crystal, symmetry, system, method, remark, result, experimental value
SrMnF4, I4/mcm, -, AM05+U, -, maximum local spin moment 4.680 μ_B, -
Sr2Cu3O4Cl2, "I4/mmm, no. 139", -, GGA-PBEsol, -, calculated density 4.468 g/cm3; average nearest-neighbor distance 2.248 Å; lattice parameter a 5.420 Å; c-axis lattice parameter 12.67 Å; average nearest-neighbor distance at the 6-coordinate Cl site 3.090 Å, "a = 5.462, c = 12.591 Å (diffraction)"
intermetallic Ni3Sn, "R-3m, no. 166", -, GGA-PBE, -, formation energy 0.3 eV/atom, "Ni3Sn (LT, P63/mmc): formation enthalpy -99.6 kJ/mol, or -0.258 eV/atom (298 K, nominal composition Ni0.74Sn0.26, tin solution calorimetry)"
C2SiN4, "Pm, no. 6", -, DFT-LDA, -, calculated density 3.501 g/cm3; average nearest-neighbor distance 1.493 Å; lattice parameter a 6.638 Å; cell parameter along the b axis 2.576 Å; c-axis lattice parameter 6.716 Å; conventional-cell β 116.7 °, -
InGaAl2N4, Pm, "+2% biaxial strain in the (001) plane, other dimensions held", GGA-PBE, -, average nearest-neighbor distance 1.959 Å; minimum first-shell distance around In 2.127 Å; maximum first-shell bond length around indium 2.199 Å, -
TlI-type AgCl, "Cmcm, no. 63", -, GGA-PBE, -, formation energy -0.5 eV/atom, "AgCl (cerargyrite, Fm-3m): formation enthalpy -127.07 kJ/mol (298 K)"
Mn3Co3GaGe (manganese cobalt gallium germanide), "P4mm, no. 99", -, rSCAN, -, net magnetic moment μ 1.5 μB/atom, -
Si3C, "R3m, no. 160", under uniaxial strain of -2% in the [0001] direction, PET-OMAD-S (machine-learned potential), -, atomic volume 14 Å³/atom, -
GeBiGaSe4, "I-4m2, no. 119", pressure: 2 GPa, GGA-PBE, -, lattice parameter a 5.651 Å; c-axis lattice parameter 10.74 Å; calculated density 6.461 g/cm3; average nearest-neighbor distance 2.712 Å; minimum first-shell distance around Ga 2.563 Å; maximum first-shell bond length around gallium 2.831 Å, -
La2Lu2Si3 (lanthanum lutetium silicide), "P-6m2, no. 187", pressure: 1.5 GPa, LAK, -, atomic volume 31 Å³/atom, -
Ta2WCN2, "Pm, no. 6", under uniaxial strain of +3.6% in the [001] direction, r²SCAN, -, lattice parameter a 5.168 Å; cell parameter along the b axis 2.877 Å; c-axis lattice parameter 5.424 Å; calculated density 14.03 g/cm3; average nearest-neighbor distance 2.091 Å; minimum first-shell distance around W 2.149 Å, -
MgAl2SiO6, "P-3m1, no. 164", -, r²SCAN, -, directional harmonic mean hole mass ⟨1/mh*⟩⁻¹ 1.313 m₀, -
ordered In0.5Al0.5As0.5Sb0.5, "R3m, no. 160", -, GGA-PBE, -, atomic volume 30 Å³/atom, -
HfMoN2 (hafnium molybdenum nitride), "P-6m2, no. 187", pressure: 6 GPa, GGA-PBEsol, without LO-TO splitting, highest Γ-point phonon frequency 575 cm^-1, -
Ge2Bi2Te5, "Cm, no. 8", -, PET-MAD-S 1.6 (machine-learned potential), -, formation energy -0.1 eV/atom, "Ge2Bi2Te5 (P-3m1): formation enthalpy -210 kJ/mol (powder, 298 K, EMF of concentration cells)"
intermetallic FeCo2Pd2, "I4/mmm, no. 139", -, GGA-PBEsol, -, net magnetic moment μ 1.4 μB/atom, -
GaAlO3 (gallium aluminum oxide), "Cm, no. 8", pressure: 3 GPa, PBE0@PBE, -, calculated lowest direct bandgap 6.054 eV, "GaAlO3 (alloy, R-3c): band gap 6.45 eV (film, XPS energy-loss onset)"
wurtzite ZnS, -, "(11-20) plane strained biaxially by -3.6%, remaining dimensions unchanged", GGA-PBE, -, strain energy Es 29.94 meV/atom; average of the two in-plane principal stresses (tension taken as positive) -6.818 GPa, -
Mg3P (magnesium phosphide), "Pm-3m, no. 221", -, rSCAN, -, formation energy -0.2 eV/atom, -
Se3Cl2, P21/c, -, r2SCAN+D3(BJ), doubtful, directional harmonic mean hole mass ⟨1/mh*⟩⁻¹ 1.805 m₀, -
Ba3TiO5 (barium titanium oxide), "I4/mcm, no. 140", pressure: 16 GPa, r²SCAN, -, calculated VBM–CBM gap 3.0 eV, -
NaHF2, "R-3m, no. 166", under uniaxial strain of -2.4% in the [0001] direction, r²SCAN, -, atomic volume 11 Å³/atom, unstrained NaHF2 (R-3m): volume 11.98 Å³/atom (diffraction)
HfSn3O8 (hafnium tin oxide), "P2, no. 3", -, MACE-MPA-0 (machine-learned potential), -, formation energy -2.3 eV/atom, -
Cr2O3, R-3c, -, LAK, -, net magnetic moment μ 0.0 μB/atom, -
ordered Ga1.5Al0.5BN3, "Cm, no. 8", pressure: 8 GPa, GGA-PBEsol, -, maximum first-shell bond length around nitrogen 2.024 Å; change in cell volume -3.306 %, -
ScSbSeTe2, -, "two-dimensional crystal, with the lattice vectors of AsSbSeTe2", HSE, -, electron affinity (EA) 4.0 eV, -
intermetallic TaNiAl2, "I4/mmm, no. 139", -, GGA-PBEsol, -, "near-Fermi-level density of states (DOS, window half-width ≈ 0.2 eV) 0.818 states/eV per atom; Fermi velocity averaged over the Fermi surface 2.672 10⁵ m/s", -
Mg2FeNbO6 (magnesium iron niobium oxide), "P2_1/m, no. 11", -, r²SCAN, -, net magnetic moment μ 0.0 μB/atom, -
LuNi2Si2 (lutetium nickel silicide), "I4/mmm, no. 139", "(001) plane strained biaxially by -3%, remaining dimensions unchanged", PET-MAD-S 1.6 (machine-learned potential), without LO-TO splitting, highest Γ-point phonon frequency 440 cm^-1, -
NbTi3Si2Ge2, Pmmm, +1.5% uniaxial strain along [010], GGA-PBEsol, -, strain energy Es 1.003 meV/atom; applied uniaxial stress (σ > 0 for tension) 1.962 GPa, -
CuPt-ordered In0.5Ga0.5P, -, (0001) plane strained biaxially by +1.5%, GFN1-xTB (tight binding), -, strain energy Es 4.424 meV/atom; average of the two in-plane principal stresses (tension taken as positive) 1.927 GPa, -
HfSnC2O8, "I-4m2, no. 119", pressure: 1.5 GPa, PW91, -, calculated VBM–CBM gap 3.3 eV, -